Formula & Space group & Case & Method & Remark & Ionization potential [eV] & observed \\
\hline
Hf2SnS3O3 & - & 2D form & HSE06@PBE & doubtful & 6.36 & - \\
rock-salt PbS & Fm-3m & (001) face, film thickness 14.6 Å & HSE06@PBE & - & 4.36 & PbS (Fm-3m): ionisation energy = 5 eV (photoemission threshold) \\
YAl2N3 (yttrium aluminum nitride) & Cmc21 & (110) face, film thickness 5.0 Å & PBEsol & - & 3.51 & - \\
InS (indium sulfide) & P63/mmc & 2D form, 3-layer-thick film & PBE+D3 & - & 6.11 & - \\
WMoS4 (tungsten molybdenum sulfide) & Pmma & 2D form, 2-layer-thick film & rVV10 & - & 5.48 & - \\
SbVC2 & R3m & 2D form, 1L & PBE+D2 & doubtful & 5.89 & - \\
SiSn & R-3m & (0001) face, H-passivated thin film, t = 6.9 Å & PBEsol & - & 4.67 & - \\
PbHgTe2 & R3m & sheet, 3 layers & r2SCAN+D3(BJ) & doubtful & 5.17 & - \\
GaS (gallium sulfide) & R-3m & 2D form, 3-layer-thick film & PBE+D3(BJ) & - & 5.74 & GaS (P63/mmc): ionisation energy = 6.5 eV (ultraviolet photoemission in ultrahigh vacuum) \\
PbWS4 (lead tungsten sulfide) & I41/a & (001) face, film thickness 15.5 Å & r2SCAN & - & 6.27 & - \\
MgSnS2 (magnesium tin sulfide) & P4/mmm & (110) face, film thickness 11.2 Å & PBEsol & - & 3.54 & - \\
InGaNAs & P3m1 & (11-20) face, film thickness 5.6 Å & PBE & - & 4.79 & - \\
CsKTe3 & Cmc21 & (110) surface, 20.8 Å film & PW91 & - & 4.17 & - \\
cristobalite-type GeO2 & P41212 & (001) face, film thickness 7.3 Å & PBE & - & 8.09 & - \\
YScN2 (yttrium scandium nitride) & - & slab model of the (110) surface, around 10 Å thick, {100} surface in the parent cubic setting, substitutional In on the outermost Y sites & revTPSS & - & 4.10 & - \\
BN & - & 2D form & PBEsol & - & 5.90 & - \\
BaTe (barium telluride) & - & slab model of the (110) surface, around 10 Å in thickness & PBEsol & - & 4.05 & - \\
GeSi2 & P3m1 & (11-20) face, H-passivated thin film, t = 7.9 Å & r2SCAN & - & 4.82 & - \\
rock-salt AgCl & - & (001) face, film thickness 14.0 Å & PBE & - & 5.53 & AgCl (Fm-3m): ionisation energy = 7.55 eV (UPS) \\
HfNbNO3 & P21 & (100) face, film thickness 5.0 Å & r2SCAN & - & 7.23 & - \\
rutile-type ZrO2 & P42/mnm & (100) surface, 4.9 Å film & HSE06@PBE & - & 8.81 & - \\
FeNiI4 (iron nickel iodide) & P21/m & 2D form, 1L & r2SCAN & - & 5.45 & - \\
Na3BiO4 (sodium bismuth oxide) & I-42m & (100) face, film thickness 13.1 Å & LDA & - & 5.81 & - \\
AlGaCl6 (aluminum gallium chloride) & - & 2D form & PBE0@PBE & - & 9.31 & - \\
GeSiO4 & P21/c & (001) surface, 4.7 Å film & HSE06@PBE & - & 9.59 & - \\
wurtzite MgS & - & (10-10) face, film thickness 7.0 Å & WC & - & 6.54 & - \\
Na3Cl2I & P-3m1 & (10-10) surface, 11.0 Å film & vdW-DF2 & - & 5.82 & - \\
Nowotny–Juza LiMgAs & - & (110) face, film thickness 8.8 Å & r2SCAN & - & 4.74 & - \\
HfSSe & P3m1 & sheet, 4 layers & PBE+D3(BJ) & doubtful & 5.65 & - \\
Li2BiNbO6 & R-3 & (11-20) surface, 10.5 Å film & r2SCAN & - & 7.44 & - \\
phenacite-type Ge3N4 & - & (0001) face, film thickness 7.7 Å & PBEsol & - & 6.00 & - \\
Mg2ZnO3 (magnesium zinc oxide) & Immm & (001) face, film thickness 13.6 Å & PBEsol & - & 4.42 & - \\